First-principles data

r2SCAN meta-GGA gives NaAg2Bi (P6/mmm) a density of 5.50 g/cm³, an energy above competing phases of 248 meV/atom, a cohesive energy of 2.22 eV/atom and a states at Fermi level of 0.22 per eV per atom.

r²SCAN, of the electrons alone, at long wavelengths gives cubic perovskite CsMgCl3 (Pm-3m) a refractive index of 1.690 and a birefringence of 0.000.

Measurements on CsYHgSe3 (Cmcm) find a band gap of 2.54 eV (single crystal, (001) face, single-crystal optical absorption). HSE06 hybrid DFT predicts that the cesium yttrium mercury selenide CsYHgSe₃ (Cmcm) has a calculated band gap of 2.4 eV.

r²SCAN+rVV10 gives the sodium bismuth sulfide NaBiS₂ (I4₁/amd) a formation energy of -0.9 eV/atom.

As measured, Li4GeO4 (Cmcm) has a volume of 9.60 Å³/atom (diffraction). r2SCAN meta-GGA gives Li₄GeO₄ (Cmcm) a volume of 10 Å³/atom.

r²SCAN+rVV10 gives the thallium nickel telluride TlNi₂Te₂ (I4/mmm) a magnetic moment of 0.2 μB/atom.

r²SCAN, averaged at 300 K gives TlIn(BO3)2 (R-3) a mean hole mass of 1.64 mₑ.

HSE06 hybrid DFT predicts that Hg₂SeO₂F₂ (P2/c) has a calculated band gap of 4.4 eV.

r2SCAN meta-GGA gives the sodium rhodium silicide Na₃RhSi (P6̄m2) a magnetic moment of 0.0 μB/atom.

r2SCAN meta-GGA predicts that the yttrium zirconium tantalum oxide YZr₂TaO₈ (I4̄2m) has a formation energy of -3.6 eV/atom.

HSE06 hybrid DFT predicts that the lithium tantalum selenide Li₃TaSe₄ (P4̄3m) has a calculated band gap of 3.5 eV.

DD-r²SCANH with spin-orbit coupling predicts that Tl₂(C₃H₆)(B₁₂H₁₂) (R3) has an excess of the least direct gap over the band gap by DD-r2SCANH of 0.23 eV.

r²SCAN, for the best-conducting or the mean polarisation predicts that LiScAu₂ intermetallic (Fm3̄m) (remark: above a zero of ε1 at 3.31 eV that is too damped to count) has an energy of the lowest plasmon for the best-conducting or the mean polarisation of 10.47 eV.

HSE06 hybrid DFT gives Cd₂TaB₃O₉ (C2/c) a calculated least direct gap of 4.74 eV.

r2SCAN meta-GGA gives the lithium barium magnesium silicide Li₂BaMg₂Si₂ (R3̄m) a density of 2.70 g/cm³, an energy above competing phases of -5 meV/atom, a cohesive energy of 2.93 eV/atom and a states at Fermi level of 0.06 per eV per atom.

Measurements on KCdCO3F (P-6m2) find a volume of 14.44 Å³/atom (293 K, diffraction). r2SCAN meta-GGA predicts that KCdCO₃F (P6̄m2) has a volume of 14 Å³/atom.

r²SCAN+rVV10 gives the zirconium titanium arsenide ZrTiAs (I4/mmm) a lowest plasma frequency of any direction of 1.89 eV, a highest plasma frequency of any direction of 4.11 eV, a root-mean-square Fermi velocity of 4.36 10⁵ m/s, a resistivity times mean free path of 18.0 10⁻¹⁶ Ω m², a resistivity times mean free path, along the best axis of 13.4 10⁻¹⁶ Ω m² and a resistivity times mean free path, along the worst axis of 57.3 10⁻¹⁶ Ω m².

HSE06 hybrid DFT predicts that BiAgAs₂S₆ (P312) has a calculated band gap of 2.3 eV.

r2SCAN meta-GGA gives the titanium molybdenum boride TiMo₂B₄ (Immm) a magnetic moment of 0.0 μB/atom.

r2SCAN meta-GGA predicts that the holmium magnesium nitride Ho₃Mg₂N₄ (R3̄m) (remark: 4f moments left out) has a magnetic moment of 0.0 μB/atom.

r2SCAN meta-GGA predicts that Pb2NbW2O8 (Pmmm) has a formation energy of -1.9 eV/atom.

r2SCAN meta-GGA gives the thallium iron telluride TlFe₃Te₃ (P2₁/m) a magnetic moment of 0.7 μB/atom.

r²SCAN+rVV10 predicts that LuOCl (R3̄m) has a calculated band gap of 4.9 eV.

r2SCAN meta-GGA predicts that AgLuSeS (I4₁md) has a volume of 22 Å³/atom.